Calculated properties

Y4NS3 (space group Cmmm); r2SCAN; formation energy -2.18 eV/atom
Pd2In3 (space group P-3m1); PET-OMat-S (machine-learned potential); lowest optical phonon at the zone centre (negative if imaginary) 75.84 cm⁻¹
tetradymite-type Sb2SeTe2 (space group R-3m); rVV10; theoretical band gap 0.00 eV [observed: band gap 0.34 eV (296 K, optical transmission)]
SnGe5N8 (space group F-43m), +0.8% biaxial strain in the (001) plane; r2SCAN; lowest optical phonon at the zone centre (negative if imaginary) 147.6 cm⁻¹; mean lattice thermal conductivity at 300 K 29.20 W/(m K); lattice thermal conductivity across the c axis at 300 K 27.95 W/(m K); mean lattice thermal conductivity at 300 K with a single isotope of each element 30.57 W/(m K)
BaSr7Si16 (space group Pm); vdW-DF3-opt1 (remark: doubtful: it includes the strain energy of another functional's geometry); formation energy -0.37 eV/atom
GdCuO2 (space group P6_3/mmc), -3% isotropic strain within the (0001) plane; PBEsol; lattice constant a 3.482 Å; lattice constant c 11.49 Å; density 6.957 g/cm³; mean distance to the nearest neighbour 1.918 Å; shortest distance from O to its first shell of neighbours 1.798 Å; longest distance from O to its first shell of neighbours 1.798 Å
Sr3CaS3O (space group P4/mmm); rSCAN; theoretical band gap 2.50 eV
RhNiCuIn (space group F-43m); HSE06; volume 13.9 Å³/atom
Mn2Co4Al3In3 (space group I4/mmm); r2SCAN; mean distance from the Co site to its 12 nearest neighbours 2.714 Å
SrPbSn2O6 (space group R3); PBEsol; static dielectric constant 15.0
Hf4NiCu (space group P4/mmm); BLYP; density of states within about 0.2 eV of the Fermi level 0.635 states/eV per atom
Ba4BiAsO8 (space group Cmmm), +1.5% uniaxial strain along [100], other dimensions held; MACE-MPA-0 (machine-learned potential); energy relative to the unstrained cell 1.569 meV/atom; uniaxial stress, positive in tension 1.865 GPa